{"formula": "Pb3ZnSeTe3", "sg": "Cm", "xc": "r2SCAN", "ΔEf [eV atom⁻¹]": -0.49}
{"formula": "Li2HgPbTe4", "sg": "I-42m", "xc": "r2SCAN", "ΔEf [eV atom⁻¹]": -0.52}
{"formula": "LiClF6", "sg": "R-3", "xc": "PBEsol", "remark": "doubtful", "calculated bandgap energy [eV]": 3.15}
{"formula": "AgCu2Sn", "sg": "Ama2", "xc": "MS-B86bl", "average DOS within approximately ±0.2 eV of the Fermi level [states/eV per atom]": 0.262}
{"formula": "Lu2C3N6", "sg": "R-3c", "case": "+1.6% axial strain along [1-100] at fixed cross-section", "xc": "PBEsol", "remark": "without LO-TO splitting", "top zone-centre optical mode [1/cm]": 2233, "measured": "unstrained Lu2C3N6 (R-3c): highest zone-centre phonon = 2080 cm⁻¹ (infrared)"}
{"formula": "antimonyl bromide", "sg": "P4/nmm", "xc": "LDA", "calculated bandgap energy [eV]": 1.45}
{"formula": "LaTiTaO6", "sg": "P-31c", "xc": "r2SCAN", "unit cell dimension a [Å]": 5.216, "cell length c [Å]": 10.33, "ρ [g/cm3]": 6.325, "mean NN distance [Å]": 2.019, "shortest O–X distance (X in the first shell) [Å]": 1.961, "maximum first-shell O–neighbour separation r_max [Å]": 1.983}
{"formula": "SrIn2PbCl6", "sg": "R3", "xc": "PBEsol", "total (electronic + ionic) dielectric constant": 14.9}
{"formula": "Sc2As", "sg": "P4/nmm", "xc": "LDA", "remark": "without LO-TO splitting", "top zone-centre optical mode [1/cm]": 293}
{"formula": "MoW3", "sg": "P4/mmm", "xc": "EAM (force field)", "volume per atom [Å³ per atom]": 15.9}
{"formula": "Rb3CuI2", "sg": "Immm", "case": "under biaxial strain of +1% in the (001) plane", "xc": "r2SCAN", "strain energy [meV atom⁻¹]": 0.536, "⟨σ∥⟩ (tension positive) [GPa]": 0.172}
{"formula": "ScTiZr6Cu4", "sg": "I4mm", "case": "under biaxial strain of +1.2% in the (001) plane", "xc": "r2SCAN", "lowest optical-branch frequency at the BZ center (negative for an imaginary mode) [1/cm]": 68.01}